First-principles data

Crystal, Symmetry, lab value, Functional, Result
C7H3CdNO4, No. 14, -, r2SCAN+rVV10, formation enthalpy -0.52 eV/atom
B1 ytterbium monotelluride, -, -, r2SCAN+rVV10, Pugh ratio (K/G) 1.37; speed of sound (longitudinal) 3.28 km s⁻¹; shear wave velocity 1.99 km s⁻¹; Debye-averaged speed of sound 2.20 km s⁻¹; Debye temperature θ_D 211 K; minimum phonon thermal conductivity 0.42 W/(m·K)
MgAl2O4 (magnesium aluminum oxide), No. 156, "MgAl2O4 (Fd-3m): bulk modulus 197.4 GPa (293 K, resonant sphere technique)", r2SCAN meta-GGA, dE_g/dP 43.3 meV/GPa; theoretical ∂E_g/∂(ln V) -8.64 eV; theoretical rate of change of the minimum vertical gap with the natural logarithm of volume -8.63 eV; bulk modulus of elasticity 199 GPa
Pt4Ni4Co3, No. 71, -, r2SCAN meta-GGA, Co 3d partial density of states at the Fermi level per eV per Co atom 1.01; Ni 3d partial density of states at the Fermi level per eV per Ni atom 1.14; Pt 5d partial density of states at the Fermi level per eV per Pt atom 0.38